Calculated properties

## MnRu2PdCo2 (P4mm)
rVV10 results
remark: not the ground state
net magnetic moment μ: 0.86 μB/atom

## UMn2Ge2 (I4/mmm), +3.6% biaxial strain in the (001) plane, other dimensions held
DFT-PBEsol results
net magnetic moment μ: 1.19 μB/atom
expt.: UMn2Ge2 (I4/mmm): net moment = 1.2 μB/atom (roughly, at a low temperature, by pulsed-field magnetisation, on a single crystal)

## V₃Fe₂Co₃ (Pm)
DFT-PBEsol results
remark: doubtful
net magnetic moment μ: 0.00 μB/atom

## MgVF₅ (C2/c)
Hartree-Fock results
net magnetic moment μ: 0.29 μB/atom